[GGA-PBE] YB3C3 (Pmma): cell volume per atom = 10.7 Å3/atom
[r²SCAN] CsNaNpS3 (Cmcm): cell volume per atom = 29.4 Å3/atom
[rev-vdW-DF2] S3O4Cl4 (P1): cell volume per atom = 23.2 Å3/atom
[r2SCANh] silver aluminum sulfide (P3m1): cell volume per atom = 18.3 Å3/atom; vs measured: volume 18.14 Å³/atom (diffraction)
[HSE06] Rb₂HgSiTe₄ (I4̄2m): cell volume per atom = 36.4 Å3/atom
[r²SCAN] LiSnBO₃ (P1̄): cell volume per atom = 13.8 Å3/atom
[r2SCAN+rVV10] actinium zinc silicide (AcZn₂Si₂) (I4/mmm): cell volume per atom = 19.5 Å3/atom
[r²SCAN] Ba₃Ir(CN)₃ (P6₃/m): cell volume per atom = 21.6 Å3/atom
[GGA-PBE] SrBiO₂Br (I4mm): cell volume per atom = 22.1 Å3/atom; vs measured: SrBiO2Br (Cmcm): volume 20.88 Å³/atom (diffraction)
[HSE06] cubic sodium selenoantimonate: cell volume per atom = 26.6 Å3/atom; vs measured: volume 26.38 Å³/atom (diffraction)
[r2SCAN+rVV10] Cu3Sb (Fm-3m): cell volume per atom = 14.5 Å3/atom
[r²SCAN] ordered RbMg₀.₅Cd₀.₅Br₃ (P4/m): cell volume per atom = 31.4 Å3/atom
[r2SCAN+rVV10] α-Ta2C (P-3m1): cell volume per atom = 13.7 Å3/atom; vs measured: volume 13.77 Å³/atom (293 K, diffraction)
[r²SCAN] CsKCo2O4 (P1): cell volume per atom = 16.6 Å3/atom
[r²SCAN] ZnCoMnTe3 (Imm2): cell volume per atom = 28.8 Å3/atom
[r2SCAN+rVV10] cesium nickel selenide (CsNi₂Se₃) (R3̄m): cell volume per atom = 24.9 Å3/atom